First-principles data

| crystal | space group | case | theory | remark | result | expt. |
|---|---|---|---|---|---|---|
| HfSbTe₄ | C2 | - | r2SCAN+D3(BJ) | - | volume 32.1 Å³/atom | - |
| AuTaF6 | P42/mcm | - | PET-MAD-S 1.6 (machine-learned potential) | without LO-TO splitting | top optical phonon 709 cm-1 | - |
| C₇H₇FO₄ | P-1 | - | r2SCAN+D3(BJ) | - | calculated smallest direct gap 3.022 eV | - |
| C₁₀H₁₀F₆ClN₂P | C2/m | - | r2SCAN+rVV10 | - | volume 11.1 Å³/atom | - |
| Ru4CoAu4 | I4/mmm | -3.6% biaxial strain in the (100) plane, other dimensions held | PBEsol | - | mean distance to the nearest neighbour 2.587 Å; shortest distance from Co to its first shell of neighbours 2.644 Å; longest distance from Co to its first shell of neighbours 2.914 Å | - |
| SiP₂O₆F₂ | P-3 | under biaxial strain of +1.5% in the (0001) plane, other dimensions fixed | HSE06+D3 | - | mean distance to the nearest neighbour 1.532 Å; shortest distance from Si to its first shell of neighbours 1.762 Å; longest distance from Si to its first shell of neighbours 1.762 Å | - |
| C28H24N2O4Te4 | P-1 | - | LDA | doubtful: it includes the strain energy of another functional's geometry | energy of formation -0.10 eV/atom | - |
| Sr₂ZnPAs | Cmc2₁ | - | mBEEF | - | volume 26.7 Å³/atom | - |
| MnCo₂Ni | I-4m2 | - | r2SCAN | doubtful | orbital moment of the most magnetic element 0.014 μB | - |
| Ga₆P₂AsSb₃ | P3m1 | - | r2SCAN | - | elastic constant C44 32.39 GPa; Poisson's ratio (Hill average) 0.238; Vickers hardness (empirical estimate) 6.044 GPa; longitudinal speed of sound in a polycrystal 4.771 km/s; transverse speed of sound in a polycrystal 2.798 km/s; elastic Debye temperature 316.2 K | - |
| Na5Co2S4Br | I4mm | - | HSE06 | - | calculated smallest direct gap 3.650 eV; largest spin moment on one atom 2.410 μB | - |
| C₆H₆N₂O₂ | Pna2₁ | - | PBEsol+D3(BJ) | - | mean electron mass 3.14 m_e | - |
| TiTaWCo | F-43m | - | HSE06 | - | density of states within about 0.2 eV of the Fermi level 0.293 states/eV per atom; mean Fermi velocity 3.236 10⁵ m/s; shear modulus (Hill average) 107.7 GPa; Young's modulus (Hill average) 277.8 GPa; elastic constant C11 411.6 GPa; elastic constant C12 124.4 GPa | - |
| Ti₂NbMoS₈ | Pmm2 | uniaxial strain ε = +2% along [100] | r2SCAN+rVV10 | - | longest distance from S to its first shell of neighbours 2.474 Å; mean transverse strain -0.461 % | - |
| Tl₂Pd₃Se₄ | Fmmm | keeping the Tl₂Ni₃Se₄ lattice | PBEsol | - | density of states within about 0.2 eV of the Fermi level 0.210 states/eV per atom | - |
| NiPtAgCuRu₄ | Pmm2 | - | MS2 | - | density of states within about 0.2 eV of the Fermi level 1.471 states/eV per atom | - |
| Sc₆Ru₄CuAu | I4/mmm | [100], [001] shear strain component = +4.5% | LDA | - | density of states within about 0.4 eV of the Fermi level 0.511 states/eV per atom | - |
| Ti₅VC₆ | C2/m | keeping the Hf₅VC₆ lattice | r2SCAN | - | reflectance at 589 nm 53.35 %; refractive index at 589 nm 4.068; extinction coefficient at 589 nm 3.033; refractive index at 193 nm 1.365; extinction coefficient at 193 nm 2.432 | - |
| CsIn₃ | I-4m2 | uniaxial strain ε = -0.5% along [001] | PBEsol | - | volume 34.2 Å³/atom | unstrained CsIn3 (I-4m2): volume = 34.77 Å³/atom (diffraction) |
| CrRh₂S₄ | Fd-3m | - | LDA | doubtful: the average over energy may be far from the value at the Fermi level itself, and can even change the other way | density of states within about 0.4 eV of the Fermi level 0.633 states/eV per atom | - |
| Ca2IrO4 | I4/mmm | - | r2SCAN | - | elastic Debye temperature 430.4 K | - |
| Li₂CdPbO₄ | Imma | Imma configuration, 46% heteroatomic pairs | r2SCAN0 | - | calculated band gap 3.03 eV | - |
| CoNi₂Cu₂Al₅ | P4mm | - | r2SCAN | - | density of states within about 0.2 eV of the Fermi level 0.287 states/eV per atom; spin polarisation near the Fermi level -3.56 %; largest spin moment on one atom 0.857 μB | - |
| Co₄In₃Sn₃ | P2/c | - | N12 | - | density of states within about 0.4 eV of the Fermi level 0.708 states/eV per atom | - |